| compound | space group | theory | volume [Å³/atom] | measured |
|---|---|---|---|---|
| ZrS2 (zirconium disulfide) | #14 | PET-OMat-S (machine-learned potential) | 21.0 | - |
| In2SeS | #160 | PBE+D3(BJ) | 27.7 | - |
| Hf3ZrTi2N6 | Pm | PBEsol | 10.8 | - |
| Ti2HfVGe4Si4 | C222 | PET-MAD-S 1.6 (machine-learned potential) | 15.0 | - |
| aluminum gallium nitride (AlGaN2) | #8 | LDA | 10.7 | - |
| lithium carbide (LiC) | #71 | PET-MAD-S 1.6 (machine-learned potential) | 11.8 | volume 11.99 Å³/atom (diffraction) |
| AlB2N3 | Amm2 | rev-vdW-DF2 | 10.0 | - |
| Rb2NaCoF6 | Fm-3m | revPBE | 16.9 | - |
| PtCdAl4 | C2/m | PET-OMat-S (machine-learned potential) | 19.3 | - |
| indium aluminum zinc oxide (InAlZnO4) | #160 | MACE-MPA-0+D3(BJ) (machine-learned potential) | 11.4 | - |
| rhenium cobalt phosphide (ReCoP) | #62 | PBE | 11.9 | - |
| Al4PSb3 | #25 | PBEsol | 26.8 | - |